Calculated properties

compound & space group & case & functional & remark & volume [A^3/atom] & experiment \\
\hline
Pd$_{3}$PtNb$_{2}$ & Pmm2, No. 25 & - & DFT (r2SCAN) & - & 15.7 & - \\
half-Heusler MgCuSb & F-43m & +3% biaxial strain in the (001) plane & DFT-PBEsol & - & 20.2 & unstrained MgCuSb (F-43m): volume = 19.55 Å³/atom (diffraction) \\
Zn$_{6}$Cu$_{4}$PdCo & I4/mmm, No. 139 & - & DFT (r2SCAN) & - & 12.5 & - \\
ordered Ac$_{2}$Si$_{0.5}$Ge$_{0.5}$I$_{2}$ & P2/m & (001) plane strained biaxially by -1.2% & rev-vdW-DF2 & - & 40.1 & - \\
Ni$_{8}$W & I4/mmm, No. 139 & uniaxially strained by -2.4% along [100] & N12 & - & 10.8 & - \\
ZrTaN2 & Pmma & - & hybrid DFT (HSE06) & - & 11.1 & - \\
Nb2TiTa2C5 & R3m & - & DFT (r2SCAN) & - & 11.0 & - \\
Sc$_{2}$Si$_{4}$O$_{11}$ & P$\bar{1}$, No. 2 & - & rev-vdW-DF2 & - & 14.6 & - \\
GaZnHf & P6$_{3}$/mmc, No. 194 & - & r2SCAN+D3(BJ) & - & 16.3 & - \\
Ti3InN & Pm-3m & - & DFT (r2SCAN) & - & 14.7 & - \\
Cd$_{3}$MgSe$_{4}$ & C2/m, No. 12 & uniaxially strained by +1% along [100] & DFT-PBEsol & - & 22.0 & - \\
stannite Cu2HgSnSe4 & I-42m & -1% biaxial strain in the (001) plane & AM05 & - & 24.9 & unstrained Cu2HgSnSe4 (I-42m): volume = 24.25 Å³/atom (diffraction) \\
Zn$_{3}$Cd$_{3}$TeS$_{3}$Se$_{2}$ & Cm, No. 8 & - & SevenNet-l3i5 (machine-learned potential) & - & 25.8 & - \\
SrCa2In4O9 & R32 & - & DFT-PBEsol & - & 14.0 & - \\
AgInTeSe & Pc & P1 order with 50% unlike pairs & DFT (r2SCAN) & - & 31.0 & - \\
Ga$_{2}$In$_{6}$N & Fm$\bar{3}$m, No. 225 & - & MACE-MPA-0 (machine-learned potential) & - & 22.8 & - \\
Hg$_{2}$Zn$_{2}$SSe$_{3}$ & P3m1, No. 156 & - & PET-MAD-S 1.6 (machine-learned potential) & - & 25.2 & - \\
AlPtMnTi & F$\bar{4}$3m, No. 216 & - & DFT-PBEsol & - & 13.4 & - \\
Sm$_{2}$O$_{2}$Se & P$\bar{3}$m1, No. 164 & - & DFT-PBEsol & - & 17.9 & volume = 18.36 Å³/atom (diffraction) \\
RbUO3Cl & P21/m & - & PBEsol+SOC & - & 20.7 & volume = 20.88 Å³/atom (296 K, diffraction) \\
aluminium monoselenide (AlSe) & Fm$\bar{3}$m, No. 225 & - & DFT (r2SCAN) & - & 20.1 & - \\
ZrTa2Fe3 & P4/mmm & +1.2% biaxial strain in the (001) plane & DFT-PBEsol & - & 14.5 & - \\
Ni2Co3RuSi4 & Fmm2 & - & DFT (r2SCAN) & - & 12.0 & - \\
Zr$_{4}$N$_{5}$ & I4/m, No. 87 & -0.8% biaxial strain parallel to (001) & DFT (r2SCAN) & - & 12.9 & - \\
La$_{4}$H$_{11}$F & Cm, No. 8 & - & DFT-PBEsol & - & 11.8 & - \\
MnMgSe$_{2}$ & P4/mmm, No. 123 & under 2.5 GPa & hybrid DFT (HSE06) & not the ground state & 19.8 & - \\
gamma′-trinickel aluminide & Pm$\bar{3}$m, No. 221 & uniaxially strained by -1.6% along [111] & vdW-DF2 & - & 12.0 & - \\
SnAlLiSc & Pmmm, No. 47 & - & DFT (r2SCAN) & - & 19.1 & - \\
Na2ScCrO4 & P2/m & - & MACE-MPA-0 (machine-learned potential) & - & 11.5 & - \\
VBaNaF$_{6}$ & P312, No. 149 & +0.5% biaxial strain parallel to (0001) & SevenNet-l3i5 (machine-learned potential) & - & 17.3 & - \\
Pd$_{4}$NbTa & Cmmm, No. 65 & -2% biaxial strain parallel to (001) & MACE-MPA-0 (machine-learned potential) & - & 15.8 & - \\
C$_{2}$H$_{6}$Br$_{5}$SeTa & Cmc2$_{1}$, No. 36 & under 4 GPa & r2SCAN+D3(BJ) & - & 16.4 & - \\